Tm6ReO12 (R-3): calculated and measured properties

Volume. In the lab it is 13.15 Å³/atom (diffraction). Calculations give 12.78 Å³/atom with r2SCAN meta-GGA.